DFT results

PBE predicts that AsNiTi2 in R3m has an elastic shear modulus of 38 GPa and a modulus of elasticity of 103 GPa.
r2SCAN gives CdO3Zr in Pnma a net magnetic moment μ of 0.00 μB/atom.
r2SCAN predicts that ScW4Al8 in I4/mmm has a net magnetic moment μ of 0.03 μB/atom.
r2SCAN+rVV10 gives Cl3CrTl in Pnma a max. atomic moment of 3.43 Bohr magnetons, a magnetization of 0.00 T and a lowest energy among non-FM spin configurations, referenced to FM of -8 meV per magnetic atom.
r2SCAN gives N2Sr3Te in R3c a theoretical density of 4.46 g cm⁻³, a signed distance to the hull of all other phases (positive above) of 310 meV per atom and an atomization energy per atom of 3.73 eV per atom.
r2SCAN+D4 gives B2H6 in C2/m a theoretical density of 0.63 g cm⁻³. Experiment gives B2H6 (phase not stated) a density of 0.577 g/cm³ (90 K, solid diborane).
r2SCAN predicts that Au7Pd7Tb2 in P222 (remark: 4f moments left out) has a net magnetic moment μ of 0.00 μB/atom.
r2SCAN gives Fe3O12PdSm4 in P2_1/c a maximum altermagnetic splitting ΔE_max of 0.37 eV and a mean altermagnetic spin-splitting energy ⟨ΔE⟩ of 0.119 eV.
PBEsol, harmonic predicts that CuPdScY in P4/nmm has a lowest non-acoustic phonon frequency at Γ using the PBEsol functional (negative values denote imaginary modes) of 32 1/cm, a PBEsol maximum zone-center phonon frequency without the nonanalytic term of 230 1/cm, a lowest phonon frequency at cell-doubling q-points (PBEsol, negative if imaginary) of 37 1/cm, a most negative imaginary-mode wavenumber calculated with the PBEsol functional (0 if none) of 0 1/cm, an upper edge of the PBEsol phonon spectrum of 237 1/cm and a PBEsol mean phonon frequency ⟨ω⟩ of 123 1/cm.
r2SCAN+rVV10 gives CsF4OTa in P4/m an E_form of -3.44 eV per atom.
r2SCAN+U predicts that CoO6PbTc2 in R3 has a theoretical density of 7.88 g cm⁻³ and a signed distance to the hull of all other phases (positive above) of 90 meV per atom.
r2SCAN+rVV10 predicts that BiFO2Pb in P4/nmm has a computed band-gap energy of 2.38 eV.
r2SCAN predicts that AuCs2Fe2O3 in R32 has a max. atomic moment of 3.27 Bohr magnetons, a magnetization of 0.00 T and a lowest energy among non-FM spin configurations, referenced to FM of -354.8 meV per magnetic atom.
r2SCAN predicts that FeV in P4mm has a volume of 12.7 Å³ per atom. Measurements on FeV (Pm-3m) find a volume of 12.32 Å³/atom (diffraction).
HSE06 predicts that Cl4RbTl in I4_1/a has a computed minimum vertical gap between the valence and conduction bands of 3.80 eV.
r2SCAN+rVV10 gives AgBiOI2 in P4/nmm an E_form of -0.74 eV per atom.